First-principles data

| crystal | space group | system | observed | functional | result |
|---|---|---|---|---|---|
| Ti3TeSe5 | P31m | - | - | rev-vdW-DF2 | computed band gap E_g 0.00 eV |
| SrY2Te4 (strontium yttrium telluride) | P2/m | - | - | HSE06 hybrid DFT | electron effective mass m* 0.37 mₑ |
| B2NP | P-4m2 | P = 6 GPa | - | MS2 | volume 8.4 Å³ per atom |
| CuScO2 | Pna21 | - | CuScO2 (P63/mmc): volume = 12.74 Å³/atom (290 K, diffraction) | r2SCAN meta-GGA | volume 11.5 Å³ per atom |